First-principles data

crystal  space group  functional  bulk modulus [GPa]  experiment
SbAs3O6  #19  DFT (PBEsol)  20  -
NiGeO4  #62  r2SCAN+rVV10  205  -
wurtzite BP  -  r2SCAN+rVV10  172  BP (F-43m): bulk modulus = 173 GPa
La2Be30Si3  #174  r2SCAN meta-GGA  107  -
LuB2C2  #55  r2SCAN meta-GGA  196  -
Sc11W5O32  P2  r2SCAN+U  184  -
Zn9SnS10  #5  r2SCAN meta-GGA  70  -
Ti7C6N  #12  r2SCAN meta-GGA  269  -
Ta2Si3N6  #166  r2SCAN meta-GGA  124  -
Zr2CdB3  P-3m1  r2SCAN meta-GGA  152  -
Sc5Ti4N7  #8  r2SCAN meta-GGA  197  -
Ni3V2O8  #53  r2SCAN+U  145  Ni3V2O8 (Cmce): bulk modulus = 143 GPa (powder, high-pressure X-ray diffraction to 7.6 GPa)
V2W8Mo2O35  P-1  r2SCAN+rVV10  150  -
Ru4B3  #186  r2SCAN meta-GGA  317  -
La2Pd3Ga2  #63  r2SCAN meta-GGA  93  -
Ti2TaMoC4  #119  r2SCAN meta-GGA  307  -